Calculated properties

PET-OMAD-S (machine-learned potential) run on La2IrAuSi2 (Imm2), -1.5% uniaxial strain along [100] finished: volume = 22 Å³ per atom
PBEsol run on HfTa4C5 (R-3m), +1% biaxial strain in the (0001) plane finished: volume = 11 Å³ per atom
SevenNet-l3i5 (machine-learned potential) run on In4ZnMgO8 (F-43m, cubic) finished: volume = 13 Å³ per atom
r2SCAN run on SrMgO2 (Pnma) finished: volume = 14 Å³ per atom
LDA run on ordered Ge1.5Si1.5N4 (C2, monoclinic), [001] axis strained uniaxially by +1.2% finished: volume = 10 Å³ per atom
LDA run on Zr3O (R32, rhombohedral) finished: volume = 17 Å³ per atom [experimental value: Zr3O (R-3c): volume 17.83 Å³/atom (diffraction)]
PET-OMat-S (machine-learned potential) run on TaGeSi (P3212, trigonal) finished: volume = 16 Å³ per atom
r2SCAN run on Cd3STe2 (Cm, monoclinic), (001) in-plane biaxial strain of +2.4% finished: volume = 33 Å³ per atom